First-principles data

MnCo in Pmmn, No. 59, at the lattice parameters of MnIr; optB88-vdW; density of states within about 0.4 eV of the Fermi level 1.478 states/eV per atom; spin polarisation near the Fermi level -20.24 %; largest spin moment on one atom 2.883 μB
CrRe3Fe2Al2 in Fmmm, No. 69; HSE06; density of states within about 0.4 eV of the Fermi level 0.300 states/eV per atom; shear modulus (Hill average) 158.5 GPa; Young's modulus (Hill average) 398.9 GPa; highest zone-centre vibration of the computed cell 431.2 cm⁻¹; Poisson's ratio (Hill average) 0.258; longitudinal speed of sound in a polycrystal 6.230 km/s
alpha-Zr in P6_3/mmc, No. 194; vdW-DF-C09; density of states within about 0.4 eV of the Fermi level 1.179 states/eV per atom
TaV in P4/nmm, No. 129, periodic 4/4 multilayer; r2SCAN; density of states within about 0.4 eV of the Fermi level 1.331 states/eV per atom
orthorhombic IrSi; OFR2; density of states within about 0.4 eV of the Fermi level 0.433 states/eV per atom
Co3Ni in Pm-3m, No. 221; r2SCAN; density of states within about 0.4 eV of the Fermi level 0.832 states/eV per atom; spin polarisation near the Fermi level -69.89 %; largest spin moment on one atom 1.962 μB
SrPt4Ag in F-43m, No. 216; WC; density of states within about 0.4 eV of the Fermi level 0.574 states/eV per atom
WV3S6Te2 in P3m1, No. 156; r2SCAN; density of states within about 0.4 eV of the Fermi level 0.278 states/eV per atom; spin polarisation near the Fermi level -21.45 %; largest spin moment on one atom 1.097 μB
ordered TaSe0.75S1.25 in P3m1, No. 156; r2SCAN+D3(BJ); density of states within about 0.4 eV of the Fermi level 0.457 states/eV per atom
MgLaScZrO in Pmmm, No. 47; SOGGA11; density of states within about 0.4 eV of the Fermi level 0.775 states/eV per atom
Sc4Ag4Al3In in Imm2, No. 44; optB88-vdW; density of states within about 0.4 eV of the Fermi level 0.709 states/eV per atom
PtSn in Pnma, No. 62; PBEsol; density of states within about 0.4 eV of the Fermi level 0.265 states/eV per atom; highest zone-centre vibration of the computed cell 195.8 cm⁻¹
BaSr2ZrAl2O9 in P-3m1, No. 164, +1% biaxial strain parallel to (0001), zero out-of-plane strain; r2SCAN+SOC; density of states within about 0.4 eV of the Fermi level 0.622 states/eV per atom; energy relative to the unstrained cell 2.865 meV/atom; mean in-plane stress, positive in tension 3.628 GPa
SrPdRuGe2 in F222, No. 22; r2SCAN; density of states within about 0.4 eV of the Fermi level 0.370 states/eV per atom
Ta10CoRh in I4/mmm, No. 139; r2SCAN+rVV10; density of states within about 0.4 eV of the Fermi level 0.860 states/eV per atom; energy of mixing from Ta5Rh and Ta5Co in the P4/mmm structure 6.599 meV/atom
Ta3AlC2 MAX phase; WC; density of states within about 0.4 eV of the Fermi level 0.194 states/eV per atom
AuPdSn in Pmn2_1, No. 31, at the lattice parameters of AuInSn; HISS+SOC; density of states within about 0.4 eV of the Fermi level 0.426 states/eV per atom
Pt3Al in R-3m, No. 166; HSE12s; density of states within about 0.4 eV of the Fermi level 0.482 states/eV per atom
Ba4GeP in P4/mmm, No. 123; PBEsol; density of states within about 0.4 eV of the Fermi level 0.637 states/eV per atom
Ti3MoGa2 in P2/m, No. 10; BEEF-vdW; density of states within about 0.4 eV of the Fermi level 0.617 states/eV per atom
arsenopyrite-type RhP2 in P21/c; PBEsol; density of states within about 0.4 eV of the Fermi level 0.379 states/eV per atom
BaSr3Ni4Si4 in I4mm, No. 107, at 3 GPa; N12; density of states within about 0.4 eV of the Fermi level 0.684 states/eV per atom
MnGa4 in Im-3m, No. 229; HISS; density of states within about 0.4 eV of the Fermi level 0.258 states/eV per atom; largest spin moment on one atom 3.357 μB; vs measured: ordered moment = 0.8 μB (for Mn, at 1.5 K, by neutron powder diffraction, on a polycrystal)
ScTiRh4Ge4 in Cmmm, No. 65; TM; density of states within about 0.4 eV of the Fermi level 0.570 states/eV per atom